SiSSe (Cmmm) (at 2 GPa) was studied in HSE06+D3(BJ), where its theoretical band gap equals 2.95 eV.
Within PET-MAD-S 1.6 (machine-learned potential), Y$_{3}$Sc$_{2}$GaN$_{6}$ (P4/mmm) is found to have a C44 of 126.1 GPa, a Poisson's ratio (Hill) of 0.194, a polycrystalline longitudinal sound velocity of 7.778 km/s, a polycrystalline shear wave velocity of 4.791 km/s and a Debye temperature Θ$_{D}$ from the average sound velocity of 670.0 K.
Sc$_{3}$BiSe$_{4}$Te$_{2}$ (Cm) was studied in HSE06, where its effective mass of electrons equals 0.64 m₀.
In$_{4}$GaAl$_{3}$P$_{8}$ (P$\bar{4}$m2) was studied in GGA-PBEsol, where its zero-frequency electronic refractive index (directional average) equals 3.147.
When BaSi2 (Pnma) is measured, the volume is 29.03 Å³/atom (diffraction). orthorhombic BaSi2 (Pnma) was studied in MACE-MPA-0 (machine-learned potential), where its volume equals 29.1 Å³ per atom.
In$_{3}$NSb$_{2}$ (I$\bar{4}$m2) was studied in PET-MAD-S 1.6 (machine-learned potential), where its formation enthalpy equals 0.08 eV per atom.
Within HSE06, CuScSe$_{2}$ (P3m1) is found to have a theoretical E$_{g}$ (direct) of 2.376 eV.
Within SCAN+rVV10, VNbWC3 (I4mm) (+1% uniaxial strain along [100]) is found to have a near-Fermi-level density of states (DOS, window half-width ≈ 0.2 eV) of 0.454 states/eV per atom.
Tl2PtCl6 (thallium platinum chloride) (Fm-3m) was studied in r2SCAN+SOC, where its theoretical band gap equals 1.74 eV.
Within GGA-PBEsol, CsRbSn$_{2}$O$_{3}$ (C2) (on the lattice of CsKSn2O3) (remark: doubtful) is found to have a static dielectric constant ε$_{0}$ of 9.2.
Within HISS, Zr$_{2}$Ti$_{2}$GeSi (P4mm) (+1% biaxial strain in the (001) plane) is found to have a near-Fermi-level density of states (DOS, window half-width ≈ 0.2 eV) of 0.567 states/eV per atom, a strain-induced change in total energy of 2.249 meV atom⁻¹ and a ⟨σ$_{∥}$⟩ (tension positive) of 2.490 GPa.
ordered Mg$_{0.2}$Cd$_{0.8}$S (R3m) (-2.4% biaxial strain in the (11-20) plane) was studied in HSE06, where its min. optical phonon freq. at Γ (imag. as negative) equals 30.08 cm⁻¹.